First-principles data

In the lab, YRh (Pm-3m) shows a = 3.407 Å (diffraction). When CsCl-type YRh is calculated with DFT-PBEsol, the lattice constant a is 3.383 Å.
In experiments on MnSiO3 (P-1), the formation enthalpy is -302.5 kcal/mol (298 K, crystalline). We ran BEEF-vdW on manganese metasilicate clinopyroxene and found that its E_f is -2.30 eV per atom.
When Cs2 O12 Te1 W3 [#173] is calculated with B3LYP, the G_iso is 22.3 GPa, the effective isotropic Young modulus Y is 57.7 GPa, the ν_iso is 0.296, the elastic stiffness coefficient c11 is 134 GPa, the elastic stiffness coefficient c12 is 60.0 GPa and the elastic stiffness coefficient c13 is 22.8 GPa.
When ZrW2O8 (P213) is measured, the volume is 17.44 Å³/atom (diffraction). When zirconium tungstate [#198] is calculated with optB88-vdW, the V/N is 18.0 Å³ per atom.
In experiments on TaCl3 (Fd-3m), the volume is 41.17 Å³/atom (diffraction). When tantalum trichloride [#12] is calculated with revPBE (remark: it relaxed far from the starting structure), the V/N is 32.9 Å³ per atom.
We ran r2SCANh on CeSn₃ intermetallic [#221] and found that its elastic stiffness coefficient c33 is 87.7 GPa, its elastic stiffness coefficient c44 is 33.4 GPa and its elastic stiffness coefficient c66 is 33.4 GPa.
Experimentally, CuBr (F-43m) has a highest zone-centre phonon of 135 cm⁻¹ (77 K, inelastic neutron scattering). We ran DFT-PBEsol on gamma-copper(I) bromide (remark: without LO-TO splitting) and found that its highest optical phonon frequency at Γ is 144 cm⁻¹.
Experimentally, YAsO4 (I41/amd) has a = 7.039, c = 6.272 Å (chernovite, single crystal). When zircon-type yttrium arsenate [#141] is calculated with BEEF-vdW, the lattice constant a is 7.156 Å and the lattice parameter c is 6.360 Å.
In experiments on NdIr2 (Fd-3m), the formation enthalpy is -202.8 kJ/mol, or -0.7006 eV/atom (powder, direct synthesis calorimetry). When NdIr2 [Fd-3m] is calculated with DFT-PBEsol, the E_f is -0.67 eV per atom.
Experimentally, Cs4PbBr6 (R-3c) has an optical gap of 3.9 eV (Pb2+ A-band transition energy). We ran vdW-DF2 on zero-dimensional perovskite tetracesium lead hexabromide [#167] and found that its calculated bandgap energy is 3.71 eV.
We ran HSE06+D3 on F12 H24 N6 O12 S3 Sb4 [#143] and found that its E_f is -1.31 eV per atom.
In experiments on CuInSe2 (I-42d), the volume is 24.24 Å³/atom (diffraction). When chalcopyrite CuInSe2 [I-42d] is calculated with DFT-HSE06, the V/N is 24.9 Å³ per atom.